Simulation summary

crystal	symmetry	theory	volume per atom [Å^3/atom]	experiment
Au1 B1 Pt3	C2/m, #12	r2SCAN	14.5	-
O6 Rh1 Ru1 Sn1	P42nm, #102	r2SCAN	11.0	-
Ge1 Nb2 Sb2 Si1	P-4m2, #115	r2SCAN	18.7	-
K2 La1 P2 S7	P21/c, #14	r²SCAN+rVV10	25.5	volume = 25.58 Å³/atom (169 K, diffraction)
Rb3AmO4	P2/c	r2SCAN	19.8	-
Ag6 Ba12 Mg1	Im-3, #204	r2SCAN	44.6	-
Cl8 Fe1 K6	Immm, #71	r²SCAN+U+rVV10	30.8	-
Ni3 Pt4 Rh1	I4/mmm, #139	r2SCAN	13.5	-
Ga1 Mg8 Rh2	C2/m, #12	r2SCAN	18.3	-
Br8 Ca3 Na2	C2/m, #12	r²SCAN+rVV10	31.3	-
Ba3 O6 Zr2	I4/mmm, #139	r2SCAN	17.5	-
Ce1 La3 O4 Se3	Amm2, #38	r2SCAN	21.0	-
Cr3 Fe1 Pd12	P4/mmm, #123	r2SCAN	14.7	-
Mg5Ga4Bi	P4/mmm	r2SCAN	20.3	-
CoNi4	R-3m	r2SCAN	10.6	-
Ag1 Au2 Ba3	Cmmm, #65	r2SCAN	32.3	-